Calculated properties

We ran MS-PBEl on CsRbRuCl4Br2 in I-4m2 and found that its DOS within ~0.2 eV of EF is 0.488 states/eV per atom, its spin polarisation in the vicinity of the Fermi level is -100 % and its max. atomic spin moment ms is 1.458 μB.
We ran DFT-HSE06 on trigonal C1 V2 in P-3m1 (-2% biaxial strain in the (11-20) plane) and found that its volume is 10.2 Å³ per atom. In the lab, unstrained C1 V2 (Pbcn) shows a volume of 10.99 Å³/atom (diffraction).
When trigonal Hg1 Mn3 Se3 Te1 in P3m1 (spins ferromagnetic) is calculated with DFT (LDA), the magnetization M is 1.88 Bohr magnetons per atom.
We ran DFT-PBEsol on CoNi2Al in P4/mmm and found that its density ρ is 7.728 g cm⁻³, its average nearest-neighbour interatomic distance is 2.485 Å, its unit-cell edge length a is 3.514 Å, its c-axis length is 3.537 Å and its average distance from the Al site to its 12 nearest neighbors is 2.490 Å.